Calculations on a nanosheet of rhombohedral GeBi2Se2Te2 [R3m] (1 layer) with LDA (remark: doubtful: the gap is so narrow that the bands may be crossed or inverted) yield a calculated bandgap energy of 0.1 eV.
Calculations on monoclinic CdCuSeSO8 [Cm] with PBE yield a DOS near E_F (about ±0.4 eV) of 0.184 states/eV per atom, a spin polarization near the Fermi level of -76.26 % and a largest atomic spin magnetic moment of 0.636 Bohr magnetons.
With BLYP, we obtain for tetragonal SiGe2N4 [I-42d] a ΔE_mix vs. I-43d Si3N4 and I-43d Ge3N4 of -2.279 meV/atom.
With revPBE, we obtain for a (010)-oriented surface of hessite (Ag2Te) (4.4 Å film) a conduction band minimum below the vacuum level of 3.5 eV.
Calculations on a nanosheet of orthorhombic AgBiOCl2 [Cmcm] (2 layers) with r2SCAN+D3(BJ) yield an energy of cleavage of 0.9 J/m^2.
Calculations on rock-salt HfN with WC yield a bulk modulus B of 287 GPa. Experiment gives HfN (Fm-3m) a bulk modulus of 306 GPa (rock salt).
With r2SCAN+D3(BJ), we obtain for a neutral Mo vacancy defect (Vac_Mo) in hexagonal NbMoS2Se2 [P-6m2] (24-atom cell, from the pure elements) a defect formation energy of 5.5 eV.
With PET-MAD-S 1.6 (machine-learned potential), we obtain for monoclinic Mg2Cd2ZnHgTe6 [C2] a Voigt–Reuss–Hill shear modulus of 14.59 GPa, a polycrystalline Young's modulus (Hill) of 38.89 GPa, a maximum zone-centre vibrational frequency of the computational cell of 268.6 cm-1, a ΔE_mix vs. Imm2 MgCdHgTe3 and Imm2 MgCdZnTe3 of -1.931 meV/atom, a Poisson's ratio (Hill) of 0.333 and an isotropic aggregate V_P of 3.285 km/s.
Calculations on Cl on the O site (Cl_O) (next to 1 Ge and 2 Sn) in monoclinic ordered Sn0.5Ge0.5O2 [P2/c] (1 in 16) with SCAN yield a calculated largest gap near E_F of 1.319 eV and a calculated HOMO-LUMO gap of 0.000 eV.
Calculations on the (001) orthorhombic NiB surface [Cmcm] (6.0 Å film) with r2SCAN+rVV10 (remark: doubtful: it includes the strain energy of another functional's geometry) yield a γ_surf of 3.0 J/m^2.
Calculations on AgPb [Pm-3m] with LAK yield a DOS near E_F (about ±0.4 eV) of 0.370 states/eV per atom.
With PET-OMAD-S+D3(BJ) (machine-learned potential), we obtain for orthorhombic Sb2Te3 [Pnma] (remark: without LO-TO splitting) a highest optical phonon frequency at Γ of 161 cm-1. When Sb2Te3 (rhombohedral layered tetradymite type, R-3m) is measured, the highest zone-centre phonon is 165.3 cm⁻¹ (single crystal, 300 K, Raman spectroscopy).
With PBE, we obtain for the (11-20) rhombohedral Zr4CN3 surface [R-3m] (4.9 Å film) a DOS near E_F (about ±0.2 eV) of 0.503 states/eV per atom.
With PBEsol, we obtain for a neutral Eu interstitial in EuSn3 [P4/mmm] (32-atom cell, Eu-rich) a defect formation energy of 1.0 eV.
With LAK, we obtain for the (110) cubic BeTe surface [F-43m] (9.9 Å film) a conduction band minimum below the vacuum level of 3.3 eV.
With r2SCAN+rVV10, we obtain for the (11-20) rhombohedral CoNi surface [R-3m] (3.7 Å film) (remark: doubtful) a spin polarization near the Fermi level of -72.09 %.
Calculations on TaNbN2 [P-6m2] with PBE yield a formation enthalpy of -1.1 eV/atom.
Calculations on Cu on the Co site (Cu_Co) in D019 WCo3 (1 in 18) with PBEsol yield a DOS near E_F (about ±0.4 eV) of 0.820 states/eV per atom, a spin polarization near the Fermi level of -5.01 %, a total magnetic moment per cell of 3.227 Bohr magnetons and a largest atomic spin magnetic moment of 0.354 Bohr magnetons.
Calculations on monoclinic SbBr3 [C2/m] with r2SCAN+D3(BJ) (remark: doubtful: it includes the strain energy of another functional's geometry) yield a formation enthalpy of -0.9 eV/atom. Experimentally, SbBr3 (orthorhombic) has a formation enthalpy of -259.4 kJ/mol, or -0.6721 eV/atom (298 K).
Calculations on a neutral Sb vacancy defect (Vac_Sb) (site 2 of 2) in tetragonal ordered AlAs0.25Sb0.75 [I-42m] (32-atom cell, from the pure elements) with PBEsol yield a defect formation energy of 3.4 eV.
Calculations on rhombohedral LiMg2Pt [R-3m] (under +2% of biaxial strain in the (111) plane) with PBEsol yield a DOS near E_F (about ±0.4 eV) of 0.357 states/eV per atom.
With r2SCAN+rVV10, we obtain for Pt on the Rh site (Pt_Rh) in cubic Ru3RhAl4 [Im-3m] (1 in 4) an energy of substitution of -0.4 eV.
Calculations on the (010) orthorhombic BiSeCl surface [Pnma] (8.3 Å film) with PBE yield a calculated minimum direct energy gap of 2.105 eV.
Calculations on tetragonal Hf3SnO8 [I-42m] with PBE yield a maximum zone-centre vibrational frequency of the computational cell of 686.7 cm-1.